Calculated properties

cubic CrRu2Ga in Fm-3m was studied in DFT-PBEsol, where its DOS within ~0.2 eV of EF equals 0.867 states/eV per atom, its average vF equals 1.870 10⁵ m/s, its spin polarization near EF equals 85.90 % and its maximum atom-resolved spin moment equals 1.363 μB.

orthorhombic lanthanum indium oxide was studied in DFT (r2SCAN), where its average electronic part of the relative permittivity equals 4.478 and its orientationally averaged refractive index in the long-wavelength limit equals 2.116.

Ti3AsN in P63/mmc was studied in AM05 (remark: doubtful: it includes the strain energy of another functional's geometry), where its formation energy per atom equals -1.0 eV/atom.

Within r²SCAN+D3(BJ), orthorhombic Al2Ga3N3O3 in Pmm2 is found to have an electron effective mass of 0.29 mₑ.

Within DFT-PBEsol, tetragonal Ti4TaMo3Al2 in P4mm is found to have an atomic volume of 16 Å^3/atom.

tetragonal In3Ga2Al2P7 in I-4m2 (cell parameters taken from In3Ga2Al2As7) was studied in vdW-DF3-opt1, where its computed direct band gap equals 0.500 eV.

Within DFT-PBEsol, hexagonal Zn3SeTe2 in P6_3mc is found to have a Debye temperature from elastic constants of 234.3 K.

Within PBEsol+D3(BJ), tetragonal Cd2AgAlTe4 in I-42m is found to have an orientationally averaged effective hole mass (harmonic average) of 0.225 mₑ.

tetragonal Ti3Mo2Al in P4/mmm was studied in DFT (r2SCAN), where its phonon resistivity ρph perpendicular to c at T = 300 K equals 21.69 micro-ohm cm, its phonon-limited resistivity along the c axis at 300 K equals 108.0 micro-ohm cm, its λep equals 0.781 and its mean free path le of conduction electrons at 300 K equals 3.238 nm.

Within DFT (LDA), trigonal ordered Mg0.5Cd0.5S0.25Se0.75 in P3m1 (ε_biax = +1% in the (11-20) plane) is found to have an atomic volume of 26 Å^3/atom.

monoclinic ordered Ga0.5Al0.5As in P2/m was studied in M06-2X, where its computed band gap equals 2.7 eV.

Within DFT (LDA), cubic MgIn3O in Pm-3m is found to have a lowest Γ-point phonon frequency excluding acoustic modes (imaginary reported as negative) of -77.79 cm^-1.

Within DFT-PBEsol, LaCuSnS3 in P21/m (+1% biaxial strain in the (001) plane) (remark: doubtful) is found to have a maximum first-shell Cu–neighbour separation r_max of 2.467 Å.

Within hybrid DFT (HSE06), hexagonal TaMoN2 in P-6 is found to have a DOS within ~0.4 eV of EF of 0.351 states/eV per atom.

monoclinic P2Te5 in C2/m was studied in rVV10, where its DOS within ~0.2 eV of EF equals 0.123 states/eV per atom, its Hill-averaged shear modulus GH equals 14.69 GPa, its E_VRH equals 37.20 GPa and its Poisson's ratio (Voigt–Reuss–Hill average) equals 0.267.

Zr4Ag3AuZn4 in Imm2 was studied in DFT-PBEsol, where its formation energy per atom equals -0.3 eV/atom.

Within DFT (r2SCAN), tetragonal NaBaSF in P4/nmm is found to have a formation energy per atom of -2.6 eV/atom.

Within DFT (r2SCAN), scheelite calcium wolframate (uniaxially strained by -3% along [001]) is found to have a lowest Γ-point phonon frequency excluding acoustic modes (imaginary reported as negative) of 91.26 cm^-1.

Within DFT (LDA), trigonal SnPt2SSe5 in P3m1 (remark: doubtful: it includes the strain energy of another functional's geometry) is found to have a formation energy per atom of -0.4 eV/atom.

orthorhombic Nb2MoO8 in Cmm2 was studied in DFT (r2SCAN), where its electron effective mass equals 1.53 mₑ.

monoclinic AlNb2Mo2W in Cm was studied in HSEsol, where its atomic volume equals 16 Å^3/atom.

Within hybrid DFT (HSE06), cubic vanadium(IV) sulfide (VS2) in Pa-3 is found to have a computed band gap of 2.6 eV.

monoclinic ordered MgYCuAs1.5P0.5 in Cm was studied in WC, where its computed band gap equals 0.2 eV.

Within DFT-PBEsol, tetragonal NiPt in P4/mmm (cell parameters taken from RuPt) is found to have a lowest Γ-point phonon frequency excluding acoustic modes (imaginary reported as negative) of 131.5 cm^-1.

Within DFT (LDA), orthorhombic ordered CdS0.5Te0.5 in Pmn2_1 (at a pressure of 2 GPa) (remark: without LO-TO splitting) is found to have a highest phonon wavenumber at q = 0 (without LO–TO splitting) of 311 cm^-1.

tetragonal Ba2IrO4 in I4/mmm (ε_biax = +1% in the (110) plane) was studied in DFT (r2SCAN), where its lattice constant a equals 4.016 Å, its c equals 13.49 Å, its calculated density equals 8.105 g/cc, its mean nearest-neighbour (NN) spacing equals 2.230 Å, its minimum distance from Ba to its nearest neighbors equals 2.727 Å and its maximum first-shell Ba–neighbour separation r_max equals 2.867 Å. Measurements on unstrained Ba2IrO4 (K2NiF4-type layered perovskite, tetragonal, I4/mmm) find a = 4.03, c = 13.333 Å.

Within DFT-PBEsol, PtCuAg2 in P4mm (remark: without LO-TO splitting) is found to have a highest phonon wavenumber at q = 0 (without LO–TO splitting) of 220 cm^-1.

Within rVV10, orthorhombic WCoNiSi3 in Pmm2 is found to have a DOS within ~0.4 eV of EF of 0.599 states/eV per atom.

SrCaHf2N4 in P4mm (+1.6% biaxial strain in the (001) plane) was studied in LC-ωPBE, where its computed band gap equals 7.6 eV.

Within rev-vdW-DF2, cubic Cs2AgRhF6 in Fm-3m is found to have a formation energy per atom of -2.1 eV/atom.

Within DFT (r2SCAN), monoclinic Cu2AgSbTe4 in C2/m is found to have a calculated density of 7.018 g/cc, a mean nearest-neighbour (NN) spacing of 2.722 Å, a lattice constant a of 11.37 Å, a lattice parameter b of 8.226 Å, a c of 4.387 Å and an interaxial angle β in the conventional cell of 90.75 degrees.

Sn2GeSe6 in R-3 was studied in r²SCAN+rVV10, where its computed direct band gap equals 0.808 eV.